Simulation summary

RhCoAl2 [P4/mmm, #123] was studied in DFT (PBE), where its cell volume per atom equals 12.6 Å^3/atom. Ca2AsVO6 [Cmc21, #36] was studied in PBE+U, where its cell volume per atom equals 13.6 Å^3/atom. Experimentally, CdZn3O4 (alloy, P63mc) has a band gap of 2.46 eV (film, near-band-edge luminescence). Within BLYP, CdZn3O4 [Pm, #6] ((001)-plane biaxial strain: +3%, cell clamped out of plane) is found to have a calculated lowest direct band-gap energy E_dir of 0.327 eV. Within DFT (PBE), La2ScFeO6 [P4/mmm, #123] (6 GPa) is found to have a mean density of states in a window of roughly ±0.2 eV centred on E_F of 0.390 states/eV per atom and a degree of spin polarisation around E_F of -78.05 %. Within DFT (PBE), FePtNi6 [P4/mmm] (+1% uniaxial strain along [110]) is found to have a cell volume per atom of 11.7 Å^3/atom. Sr2ZrRuO6 [I4/m, #87] (+4.5% isotropic strain within the (001) plane) was studied in DFT (PBEsol), where its cell volume per atom equals 13.7 Å^3/atom. In the lab, RbH (Fm-3m) shows an optical gap of 4.91 eV (at an unstated temperature, by optical transmission). Within HSE06 hybrid DFT, NaCl-type RbH is found to have a calculated energy gap of 3.88 eV. Sc2AgTiN4 [P-6m2, #187] (-1.5% isotropic strain within the (0001) plane) was studied in DFT (PBE), where its cell volume per atom equals 13.0 Å^3/atom.